Lu6MoO12 (R-3), fixed Sc6MoO12 cell
functional: PET-OMAD-S (machine-learned potential)
K0: 207 GPa

AlSbSe (P21/m)
functional: rev-vdW-DF2
K0: 19 GPa

Rh2BiAsS2 (P21)
functional: PET-OMat-S (machine-learned potential)
K0: 117 GPa

CaTcF6 (P312)
functional: PET-MAD-S 1.6 (machine-learned potential)
K0: 34 GPa

Sr6CSeCl6 (P4/mmm)
functional: SevenNet-0 (machine-learned potential)
K0: 37 GPa

La3Cd4 (Immm)
functional: MACE-MPA-0 (machine-learned potential)
K0: 35 GPa

NdPt2Zn3 (P6/mmm)
functional: PET-OMat-S (machine-learned potential)
K0: 110 GPa

Co3Pt2Ni (P3m1)
functional: SevenNet-l3i5 (machine-learned potential)
K0: 233 GPa

ordered Pt2CdIn0.5Ga0.5 (P4/mmm)
functional: PET-MAD-S 1.6 (machine-learned potential)
K0: 144 GPa

Zr4PtIn3 (P4/mmm)
functional: DFT-HSE06
K0: 112 GPa

bcc Fe (Im-3m)
functional: DFT-r2SCAN
K0: 186 GPa
experimental value: bulk modulus 168 GPa (α, 300 K)

Co3P2O8 (P-1)
functional: DFT-r2SCAN
K0: 92 GPa
experimental value: Co3P2O8 (farringtonite-type monoclinic, P21/c): bulk modulus 75 GPa (300 K, high-pressure powder XRD)

Nb10Ge7 (P-31m)
functional: DFT-r2SCAN
K0: 186 GPa

Sc2Ni4AlSi3 (P-4m2)
functional: PET-OMat-S (machine-learned potential)
K0: 139 GPa

Rh8Cu (I4/mmm)
functional: SevenNet-l3i5 (machine-learned potential)
K0: 243 GPa

Ti4CrMoCo2 (P4/mmm)
functional: DFT-PBEsol
K0: 185 GPa

ZrTiV3Ir (R3m)
functional: PET-OMat-S (machine-learned potential)
K0: 171 GPa

Cu2ZnTiS2Se2 (P1)
functional: PET-OMat-S (machine-learned potential)
K0: 70 GPa

KNaLiCu3P2 (R3m)
functional: DFT-PBEsol
K0: 37 GPa

SrH2S2 (P-3m1)
functional: rVV10
K0: 19 GPa

Rh2Sn3Pb (Fmm2)
functional: DFT-HSE06
K0: 118 GPa

Au2HgSiSTe3 (Cm)
functional: SevenNet-0 (machine-learned potential)
K0: 21 GPa

YZn2Ga2 (P4/nmm)
functional: SevenNet-0 (machine-learned potential)
K0: 74 GPa

Sc4RuIr (I422), at 4 gigapascals
functional: DFT-r2SCAN
K0: 121 GPa